Calculated properties

- CoTe2O5 (Pnma): r²SCAN+U energy of formation -1.22 eV/atom
- CsCu2Cl3 (Cmcm): r²SCAN+rVV10 density 4.11 g/cm³
- La3IrC4 (C2/m): DFT-r2SCAN absorption of a small sphere in water (400 to 700 nm) 20 μm²/μm³, absorption of a small sphere in water (700 to 1350 nm) 6.8 μm²/μm³
- Sc2MoRu3 (Cmmm): DFT-r2SCAN resistivity times mean free path along worst axis 32.9 ×10⁻¹⁶ Ω m²
- Ca2Pt4InGe3 (P-4m2): DFT-r2SCAN states at the Fermi level 0.44 per eV per atom
- Na2SnTeO6 (P-31c): DFT-r2SCAN volume 13.2 Å³/atom; vs lab value: Na2SnTeO6 (P21/c): volume = 11.35 Å³/atom (diffraction)
- Sr2NiSn6 (Amm2): DFT-r2SCAN interband ε2 (0.5 eV) 42, interband ε2 (0.75 eV) 29, interband ε2 (1 eV) 32, interband ε2 (1.25 eV) 23, interband ε2 (1.5 eV) 18, interband ε2 (2 eV) 15
- Y2ZnSb (Amm2): r²SCAN+rVV10 elastic constant (C44) 42.1 GPa, elastic constant (C55) 38.0 GPa, elastic constant (C66) 80.0 GPa